Computed values

We ran DFT-PBEsol on Rh substituting for Co (site 3 of 6) in IrCo11 [P-6m2] (3.03% Rh) and found that its unit-cell edge length a is 2.517 angstrom, its cell length c is 23.96 angstrom, its average distance from the dopant site to its 12 nearest neighbors is 2.509 angstrom and its lattice volume change on a per-atom basis is 0.944 %.

We ran DFT (r2SCAN) on a Be-on-Ni substitution (Be_Ni) in beta1-trinickel silicide (1-in-24 replacement) and found that its unit-cell edge length a is 3.458 angstrom, its average distance from the dopant site to its 12 nearest neighbors is 2.419 angstrom and its lattice volume change on a per-atom basis is -0.591 %.

We ran DFT (r2SCAN) on Y2Cu2Se [P-6m2] and found that its unit-cell edge length a is 4.031 angstrom, its cell length c is 7.608 angstrom, its density is 5.954 g/cc, its ⟨d_NN⟩ is 2.732 angstrom and its mean interatomic distance between selenium and its 6 nearest neighbouring atoms is 3.020 angstrom.

We ran hybrid DFT (HSE06) on Ca2Nb2O7 [C2/m] and found that its unit-cell edge length a is 6.749 angstrom, its unit-cell edge length b is 9.695 angstrom, its cell length c is 5.482 angstrom, its density is 3.567 g/cc, its ⟨d_NN⟩ is 1.930 angstrom and its conventional-cell β is 101.1 degrees. In the lab, Ca2Nb2O7 (phase not stated) shows a density of 4.39 g/cm³.

We ran DFT-PBEsol on a Ru-on-Co substitution (Ru_Co) in Ti2CoAl3 [P63/mmc] (dopant: Ru, 25%) and found that its unit-cell edge length a is 5.073 angstrom, its cell length c is 7.896 angstrom, its average distance from the dopant site to its 6 nearest neighbors is 2.525 angstrom and its lattice volume change on a per-atom basis is 1.284 %.

We ran DFT (r2SCAN) on Zr2Nb2C3 [C2/m] and found that its unit-cell edge length a is 10.96 angstrom, its unit-cell edge length b is 3.273 angstrom, its cell length c is 5.547 angstrom, its density is 6.951 g/cc, its ⟨d_NN⟩ is 2.208 angstrom and its conventional-cell β is 104.0 degrees.

We ran DFT (r2SCAN) on Zr2Ir [I4/mcm] and found that its unit-cell edge length a is 6.504 angstrom, its cell length c is 5.787 angstrom, its density is 10.17 g/cc, its ⟨d_NN⟩ is 2.805 angstrom and its shortest interatomic distance is 2.805 angstrom. As measured, Zr2Ir (I4/mcm) has a = 6.51, c = 5.62 Å (C16).

We ran r2SCAN+D3(BJ) on an As-on-Te substitution (As_Te) (site 1 of 6) in ScBi2SbTe6 [Pm] (1-in-24 replacement) and found that its unit-cell edge length a is 7.464 angstrom, its unit-cell edge length b is 4.255 angstrom, its cell length c is 10.60 angstrom, its average distance from the dopant site to its 6 nearest neighbors is 2.989 angstrom and its lattice volume change on a per-atom basis is -2.115 %.

When A15 V3Rh is calculated with DFT (r2SCAN), the unit-cell edge length a is 4.752 angstrom, the density is 7.914 g/cc, the ⟨d_NN⟩ is 2.446 angstrom and the mean interatomic distance between rhodium and its 12 nearest neighbouring atoms is 2.657 angstrom. When V3Rh (Pm-3n) is measured, a = 4.784 Å (A15).

When a (10-11)-oriented film of SrZn2 (thickness: approx. 14 Å) is calculated with DFT-PBEsol, the unit-cell edge length a is 4.463 angstrom, the unit-cell edge length b is 11.41 angstrom, the ⟨d_NN⟩ is 2.782 angstrom and the thickness between the outermost atoms is 11.77 angstrom.

We ran DFT (r2SCAN) on a Br-on-Si substitution (Br_Si) in β-molybdenum disilicide (1-in-18 replacement) and found that its unit-cell edge length a is 4.609 angstrom, its cell length c is 6.684 angstrom, its average distance from the dopant site to its 10 nearest neighbors is 2.725 angstrom and its lattice volume change on a per-atom basis is 2.865 %.

When a Ge-on-C substitution (Ge_C) (site 2 of 6) in Ta3TiV2C6 [P3m1] (1-in-24 replacement) is calculated with DFT (r2SCAN), the unit-cell edge length a is 3.108 angstrom, the cell length c is 15.09 angstrom, the average distance from the dopant site to its 6 nearest neighbors is 2.394 angstrom and the lattice volume change on a per-atom basis is 2.595 %.

When Cu2Pd5 [C2/m] is calculated with DFT (r2SCAN), the unit-cell edge length a is 8.541 angstrom, the unit-cell edge length b is 3.818 angstrom, the cell length c is 6.121 angstrom, the density is 11.10 g/cc, the ⟨d_NN⟩ is 2.655 angstrom and the conventional-cell β is 98.97 degrees.

When CsB2TaO6 [Pmn21] is calculated with hybrid DFT (HSE06), the unit-cell edge length a is 7.591 angstrom, the unit-cell edge length b is 3.928 angstrom and the cell length c is 9.837 angstrom. In experiments on it, a = 7.548, b = 3.906, c = 9.771 Å (diffraction, on the paper's own axes).

We ran DFT-PBEsol on Zr substituting for Mn in MnAl [P4/mmm] (1 in 16) and found that its unit-cell edge length a is 2.736 angstrom, its cell length c is 3.522 angstrom, its average distance from the dopant site to its 12 nearest neighbors is 2.750 angstrom and its lattice volume change on a per-atom basis is 3.484 %.

We ran DFT (r2SCAN) on a Hf-on-Ca substitution (Hf_Ca) in Ca2Rh4NiB4 [Fmmm] (1-in-8 replacement) and found that its unit-cell edge length a is 5.463 angstrom, its unit-cell edge length b is 9.227 angstrom, its cell length c is 11.22 angstrom, its average distance from the dopant site to its 19 nearest neighbors is 2.992 angstrom and its lattice volume change on a per-atom basis is -1.365 %.

When MgFe2 [P63/mmc] is calculated with DFT (r2SCAN), the unit-cell edge length a is 4.994 angstrom and the cell length c is 8.049 angstrom.

When a Si-on-Al substitution (Si_Al) (site 2 of 3) in InAl3P4 [Pm] (1-in-12 replacement) is calculated with DFT (r2SCAN), the unit-cell edge length a is 6.441 angstrom, the unit-cell edge length b is 3.927 angstrom, the cell length c is 6.833 angstrom, the average distance from the dopant site to its 4 nearest neighbors is 2.293 angstrom and the lattice volume change on a per-atom basis is -0.617 %.

We ran DFT (r2SCAN) on a Se-on-Ge substitution (Se_Ge) in chalcopyrite cadmium germanium phosphide [I-42d] (1-in-8 replacement) and found that its unit-cell edge length a is 5.778 angstrom, its cell length c is 10.96 angstrom, its average distance from the dopant site to its 4 nearest neighbors is 2.523 angstrom and its lattice volume change on a per-atom basis is 1.764 %.

We ran DFT (r2SCAN) on Sr4Pd2Au [R-3m] and found that its unit-cell edge length a is 5.307 angstrom, its cell length c is 26.06 angstrom, its density is 5.959 g/cc, its ⟨d_NN⟩ is 3.250 angstrom and its mean interatomic distance between strontium and its 5 nearest neighbouring atoms is 3.251 angstrom.

We ran DFT (r2SCAN) on a Re-on-Cu substitution (Re_Cu) in LaCuO3 [R-3c] (1-in-8 replacement) and found that its unit-cell edge length a is 5.601 angstrom, its cell length c is 13.28 angstrom, its average distance from the dopant site to its 6 nearest neighbors is 1.864 angstrom and its lattice volume change on a per-atom basis is 5.047 %.

When a Sb-on-Zr substitution (Sb_Zr) in zircon-type ZrSiO4 (1-in-8 replacement) is calculated with hybrid DFT (HSE06), the unit-cell edge length a is 6.625 angstrom, the cell length c is 5.982 angstrom, the average distance from the dopant site to its 8 nearest neighbors is 2.235 angstrom and the lattice volume change on a per-atom basis is 0.498 %.

When aluminum niobate [I41md] is calculated with DFT (r2SCAN), the unit-cell edge length a is 6.467 angstrom and the cell length c is 5.918 angstrom.

When MnP-type PdSi [Pnma] is calculated with DFT (r2SCAN) (remark: doubtful: the k-mesh, or the interpolation on it, may be too coarse), the unit-cell edge length a is 5.598 angstrom, the unit-cell edge length b is 3.430 angstrom and the cell length c is 6.150 angstrom. As measured, it has a = 5.65, b = 3.4, c = 6.15 Å (powder, X-ray diffraction, on the paper's own axes).

We ran DFT (r2SCAN) on In substituting for Cd (site 5 of 6) in Cd2SSe [Pmm2] (1 in 16) and found that its unit-cell edge length a is 4.268 angstrom, its unit-cell edge length b is 8.521 angstrom, its cell length c is 12.04 angstrom, its average distance from the dopant site to its 4 nearest neighbors is 2.640 angstrom and its lattice volume change on a per-atom basis is 1.060 %.

We ran DFT-PBEsol on Eu substituting for La in delafossite LaCuO2 [R-3m] (12.5% Eu) and found that its unit-cell edge length a is 3.804 angstrom, its cell length c is 16.75 angstrom, its average distance from the dopant site to its 6 nearest neighbors is 2.376 angstrom and its lattice volume change on a per-atom basis is -1.053 %.

When Mg3ZrCu4 [R-3m] is calculated with DFT (r2SCAN), the unit-cell edge length a is 4.453 angstrom, the cell length c is 22.00 angstrom, the density is 5.514 g/cc, the ⟨d_NN⟩ is 2.717 angstrom and the shortest interatomic distance is 2.703 angstrom.

When P substituting for N (site 4 of 4) in In5GaN6 [R3] (1 in 12) is calculated with DFT (r2SCAN), the unit-cell edge length a is 6.119 angstrom, the cell length c is 17.28 angstrom, the average distance from the dopant site to its 4 nearest neighbors is 2.413 angstrom and the lattice volume change on a per-atom basis is 4.775 %.

When a Ta-on-Ti substitution (Ta_Ti) in Ti2InN MAX phase (1-in-16 replacement) is calculated with DFT (r2SCAN), the unit-cell edge length a is 3.068 angstrom, the cell length c is 14.07 angstrom, the average distance from the dopant site to its 3 nearest neighbors is 2.147 angstrom and the lattice volume change on a per-atom basis is 0.267 %.

When GaAl5SbAs5 [Pmm2] is calculated with DFT (r2SCAN), the unit-cell edge length a is 4.073 angstrom, the unit-cell edge length b is 4.073 angstrom, the cell length c is 17.24 angstrom, the density is 4.069 g/cc, the ⟨d_NN⟩ is 2.481 angstrom and the mean interatomic distance between gallium and its 4 nearest neighbouring atoms is 2.536 angstrom.

We ran DFT (r2SCAN) on MgLaPt [P4/nmm] and found that its unit-cell edge length a is 4.255 angstrom and its cell length c is 7.816 angstrom.

When a N-on-O substitution (N_O) (site 1 of 3) in IrS2O8 [C2/m] (1-in-24 replacement) is calculated with r2SCAN+D3(BJ), the unit-cell edge length a is 9.535 angstrom, the unit-cell edge length b is 6.677 angstrom, the cell length c is 4.600 angstrom, the d_avg (doped site to nearest atom) is 1.571 angstrom and the lattice volume change on a per-atom basis is 0.332 %.